{"formula": "monoclinic C₃Mg₂N₆Zn", "sg": "C2/m, no. 12", "case": "external pressure of 4 GPa", "xc": "HSEsol", "calculated min. direct gap [eV]": 4.617}
{"formula": "monoclinic Ba₂CaMgSe₆Zn₂", "sg": "C2/m, no. 12", "xc": "DFT (LDA)", "calculated min. direct gap [eV]": 2.121}
{"formula": "tetragonal GeMgRb₂Te₄", "sg": "I4̄2m, no. 121", "case": "+1.6% (100) biaxial strain, out-of-plane dimension fixed", "xc": "DFT-r2SCAN", "calculated min. direct gap [eV]": 1.272}
{"formula": "cubic boron monophosphide", "case": "(110) biaxial strain, ε = -1%", "xc": "DFT-HSE06", "calculated min. direct gap [eV]": 4.253, "lab value": "BP (F-43m): smallest direct gap = 4.25 eV (film, photo- and electroreflectance)"}